First-principles data

compound, symmetry, system, method, result, observed
CsCu₂I₃, Cmcm, after r2SCAN+rVV10 structural relaxation, HLE17, calculated band gap 3.06 eV, -
gamma'-Bi₂MoO₆, -, -, PBE0, volume 15.4 Å³/atom, Bi2MoO6 (Pca21): volume = 13.62 Å³/atom (diffraction)
wolframite-type nickel tungstate, -, -, PBE0, lattice constant a 4.611 Å; lattice constant b 5.673 Å; lattice constant c 4.901 Å; cell angle β 89.97 degrees, "a = 4.599, b = 5.664 Å (monoclinic wolframite, 300 K, powder XRD, on the paper's own axes)"
RbPb₂Br₅, I4/mcm, -, rev-vdW-DF2, lattice constant a 8.441 Å; lattice constant c 14.389 Å, "a = 8.445, c = 14.593 Å (tetragonal (NH4)Pb2Br5 type, 300 K, synchrotron X-ray powder diffraction)"
minium (red lead), -, -, DFT (PBE), volume 19.8 Å³/atom, "volume = 18.20 Å³/atom (293 K, diffraction)"
KTP-type thallium titanyl phosphate, -, -, r2SCAN0, static dielectric constant 22.2, -
Ga₂Sn₂S₅, Pna2₁, r2SCAN-optimized structure, r2SCANh, calculated least direct gap 2.51 eV, -
rubidium iron molybdate, P3̄m1, -, AM05, spin moment of Fe 3.74 μB, RbFeMo2O8 (P-3): ordered moment = 3.9 μB (for Fe)